First-principles data

When BaI2 [Pnma] is calculated with PBEsol, the static k value is 11.8. We ran PBE on YGaAlN3 [Cm] (+3% uniaxial strain along [100]) and found that its static k value is 13.9. We ran PBEsol on perovskite BaZrS3 [Pnma] (+2% biaxial strain in the (100) plane) (remark: doubtful) and found that its static k value is 33.6. As measured, unstrained BaZrS3 (distorted perovskite (GdFeO3 type), Pnma) has a static permittivity of 80 (single crystal, impedance spectroscopy). We ran PBE on ScAlN2 [P3m1] (+3.6% uniaxial strain along [11-20]) and found that its static k value is 12.3. When alpha-Ge$_3$N$_4$ (ε$_{biax}$ = -0.5% in the (0001) plane) is calculated with LDA, the static k value is 9.6. As measured, Ge3N4 (phase not stated) has a static permittivity of 6.5 (film). When graphane (CH) [P$\bar{3}$m1] ([11$\bar{2}$0]–[1$\bar{1}$00] shear strain: +4.5%) is calculated with PBE+D3(BJ), the static k value is 3.5. When Cs$_2$SiF$_6$ [Fm$\bar{3}$m] ([111] axis strained uniaxially by -1%) is calculated with PBEsol, the static k value is 5.6. When cubic SrTiO3 [Pm-3m] (-4.5% uniaxial strain along [111]) is calculated with LDA (remark: doubtful), the static k value is 373.7. In the lab, unstrained SrTiO3 (cubic, Pm-3m) shows a static permittivity of 300. When GaAl$_5$N$_6$ [P31m] (ε$_{biax}$ = -2% in the (11$\bar{2}$0) plane) is calculated with PBE, the static k value is 8.8. When ScInN2 [R-3m] (-2.25% uniaxial strain along [0001]) is calculated with PBEsol, the static k value is 40.7. We ran PBEsol on Be$_3$MgO$_4$ [Pm] and found that its static k value is 8.0. When K$_3$Cl$_2$I [P$\bar{6}$m2] is calculated with LDA, the static k value is 5.1. When MgV2O6 [C2/m] (at 8 GPa) is calculated with PBEsol, the static k value is 20.6. We ran PBE on wurtzite AlSb [P6$_3$mc] ((11$\bar{2}$0)-plane biaxial strain: +2.4%, cell clamped out of plane) (remark: doubtful) and found that its static k value is 14.0. In experiments on unstrained AlSb (zincblende, F-43m), the static permittivity is 11. When BeZn$_2$SSe$_2$ [P3m1] is calculated with PBEsol, the static k value is 9.6. When K2Mg2SbBi [P4mm] is calculated with PBE (remark: doubtful), the static k value is 14.9.